Computed values

With r2SCAN, we obtain for LaNi2Ga5 (space group Immm) a cell volume per atom of 16.8 Å3/atom.
Calculations on Ni3B (space group P21/m) with r2SCAN yield a cell volume per atom of 9.3 Å3/atom. Experiment gives Ni3B (Pnma) a volume of 9.48 Å³/atom (293 K, diffraction).
Calculations on LuFeC2 (space group Amm2) with r2SCAN yield a cell volume per atom of 11.6 Å3/atom.
With r2SCAN, we obtain for PuZnAsO (space group R-3m) a cell volume per atom of 18.4 Å3/atom.
Calculations on La4Ga2P (space group C2/m) with r2SCAN yield a cell volume per atom of 30.2 Å3/atom.
Calculations on Ba8RhPdAu2 (space group P2/m) with r2SCAN yield a cell volume per atom of 45.9 Å3/atom.
Calculations on Pd2Pt6Ga (space group P42/mnm) with r2SCAN yield a cell volume per atom of 15.0 Å3/atom.
Calculations on Na3NpF8 (space group I4/mmm) with r2SCAN+U yield a cell volume per atom of 13.0 Å3/atom.
With r2SCAN, we obtain for TaGaAl (space group Cmcm) a cell volume per atom of 16.0 Å3/atom.
With r2SCAN, we obtain for LaMg2Al2 (space group I4/mmm) a cell volume per atom of 24.2 Å3/atom.
With r2SCAN, we obtain for Ca2InAlS5 (space group Cmc21) a cell volume per atom of 21.6 Å3/atom.
Calculations on KNiUSe3 (space group Cmcm) with r2SCAN+rVV10 yield a cell volume per atom of 25.3 Å3/atom.
With r2SCAN, we obtain for MgTi2CrIr2Al2 (space group P-4m2) a cell volume per atom of 14.5 Å3/atom.
Calculations on Fe5B2P (space group I4/mcm) with r2SCAN yield a cell volume per atom of 9.7 Å3/atom. Experimentally, it has a volume of 9.70 Å³/atom (diffraction).
Calculations on SbHCl6 (space group P-1) with r2SCAN+rVV10 yield a cell volume per atom of 24.3 Å3/atom.
Calculations on CsNa2CrO4 (space group I-42m) with r2SCAN+U yield a cell volume per atom of 16.5 Å3/atom.
Calculations on Sc2Cu3Ga (space group R-3m) with r2SCAN yield a cell volume per atom of 15.3 Å3/atom.
With r2SCAN+rVV10, we obtain for Cs3Sb2I6Cl3 (space group P-3m1) a cell volume per atom of 40.4 Å3/atom.
Calculations on Mn3FeSi4 (space group R3) with r2SCAN yield a cell volume per atom of 11.6 Å3/atom.
With r2SCAN, we obtain for Ca3Co3N5 (space group P-1) a cell volume per atom of 12.8 Å3/atom.
With r2SCAN+rVV10, we obtain for CrNbS4 (space group P2/m) a cell volume per atom of 19.7 Å3/atom.
With r2SCAN, we obtain for BaPaPO2 (space group P4mm) a cell volume per atom of 21.6 Å3/atom.
With r2SCAN, we obtain for Cs3RbCd2Ge2 (space group Pm) a cell volume per atom of 40.6 Å3/atom.
With r2SCAN, we obtain for Sr3Cu3(PO4)4 (space group C2/c) a cell volume per atom of 13.2 Å3/atom.
With r2SCAN+rVV10, we obtain for AgPtH2Cl8 (space group C2/m) a cell volume per atom of 21.9 Å3/atom.
Calculations on AgIn5Te8 (space group C2) with r2SCAN+rVV10 yield a cell volume per atom of 34.9 Å3/atom.
Calculations on CaAuAl (space group P4/nmm) with r2SCAN yield a cell volume per atom of 22.1 Å3/atom.
Calculations on Cs2TaTe3O12 (space group R-3m) with r2SCAN yield a cell volume per atom of 15.5 Å3/atom.
With r2SCAN, we obtain for MgCo2Sn2 (space group Pmmn) a cell volume per atom of 17.2 Å3/atom.
Calculations on Ti4CrCo3 (space group P4/mmm) with r2SCAN yield a cell volume per atom of 13.6 Å3/atom.
With r2SCAN, we obtain for Ta2BAs (space group P63/mmc) a cell volume per atom of 14.7 Å3/atom.
With r2SCAN, we obtain for Pd3PtB2 (space group Pm) a cell volume per atom of 12.8 Å3/atom.